Task: estimate the PW91 result for HfZrMo$_{4}$N$_{6}$ in C2/m.
Answer: cell volume per atom 11.1 A^3/atom

Task: estimate the GGA-PBEsol result for ZrCo$_{7}$Si$_{8}$ in Pmmm.
Answer: cell volume per atom 11.5 A^3/atom

Task: estimate the MACE-MPA-0 (machine-learned potential) result for AgAuSn6Bi2 in C2.
Answer: cell volume per atom 27.5 A^3/atom

Task: estimate the PET-OMat-S (machine-learned potential) result for ScInAlGaN$_{4}$ in Imma ((010) plane strained biaxially by +1.6%).
Answer: cell volume per atom 10.9 A^3/atom

Task: estimate the r²SCAN result for HfTa2NbO8 in Imm2.
Answer: cell volume per atom 12.0 A^3/atom

Task: estimate the WC result for NbWSi in P$\bar{6}$2m.
Answer: cell volume per atom 15.3 A^3/atom

Q: What does vdW-DF-cx give for MgGeP$_{2}$ in Pna2$_{1}$?
A: The cell volume per atom is 22.8 A^3/atom.

Q: What does GGA-PBEsol give for cubic BaZrO$_{3}$ (relaxed from orthorhombic Amm2)?
A: The cell volume per atom is 14.7 A^3/atom.
As measured, it has a volume of 14.73 Å³/atom (diffraction).

Task: estimate the PET-MAD-S 1.6 (machine-learned potential) result for Rb$_{2}$PdCl$_{4}$ in P4/mmm ((001) plane strained biaxially by +2.4%).
Answer: cell volume per atom 33.4 A^3/atom

Task: estimate the GGA-PBEsol result for Ba2PbTi3O9 in Cmm2.
Answer: cell volume per atom 12.7 A^3/atom

Task: estimate the GFN1-xTB (tight binding) result for RuCo2NiSi8 in Pmmm.
Answer: cell volume per atom 14.6 A^3/atom

Task: estimate the DFT-LDA result for Te-I.
Answer: cell volume per atom 31.1 A^3/atom
Experimentally, it has a volume of 33.94 Å³/atom (diffraction).

Task: estimate the PET-OMat-S (machine-learned potential) result for Pb$_{2}$Zn$_{2}$TeSe$_{3}$ in Fmm2.
Answer: cell volume per atom 32.6 A^3/atom

Q: What does PBE+D3(BJ) give for HfZr$_{3}$S$_{2}$Se$_{6}$ in Pm (-3% [010] uniaxial strain)?
A: The cell volume per atom is 23.2 A^3/atom.

Q: What does PET-OMAD-S (machine-learned potential) give for Pb$_{3}$C$_{2}$Ge in Cmc2$_{1}$?
A: The cell volume per atom is 21.9 A^3/atom.

Task: estimate the GGA-PBEsol result for Fe$_{4}$N in Pm$\bar{3}$m.
Answer: cell volume per atom 10.0 A^3/atom
Experiment gives Fe4N (P-43m) a volume of 10.89 Å³/atom (diffraction).

Q: What does PET-MAD-S 1.6 (machine-learned potential) give for HfZrTi$_{2}$O$_{8}$ in Cmm2?
A: The cell volume per atom is 11.5 A^3/atom.

Task: estimate the GGA-PBEsol result for HfVCN in P3m1.
Answer: cell volume per atom 10.1 A^3/atom

Task: estimate the GFN1-xTB (tight binding) result for δ′-Ti$_{2}$N ((001) plane strained biaxially by -1.5%).
Answer: cell volume per atom 12.1 A^3/atom
Measurements on unstrained Ti2N (I41/amd) find a volume of 12.58 Å³/atom (diffraction).

Task: estimate the PET-OMAD-S (machine-learned potential) result for ZnHgSSe in P3m1 (under 1.5 GPa pressure).
Answer: cell volume per atom 23.2 A^3/atom

Q: What does r²SCAN give for Pb$_{3}$Ti$_{2}$SnO$_{9}$ in P4mm ((001) plane strained biaxially by -0.8%)?
A: The cell volume per atom is 13.1 A^3/atom.

Task: estimate the MACE-MPA-0 (machine-learned potential) result for Mo6IrPt in Pm-3.
Answer: cell volume per atom 15.5 A^3/atom

Task: estimate the PET-OMat-S+D3(BJ) (machine-learned potential) result for kesterite Cu$_{2}$ZnSnSe$_{4}$ in I$\bar{4}$.
Answer: cell volume per atom 22.9 A^3/atom
Measurements on Cu2ZnSnSe4 (I-42m) find a volume of 22.93 Å³/atom (diffraction).

Task: estimate the GGA-PBEsol result for InGaAlSb$_{3}$ in P1 (Cm atomic arrangement with 71% mixed pairs).
Answer: cell volume per atom 30.7 A^3/atom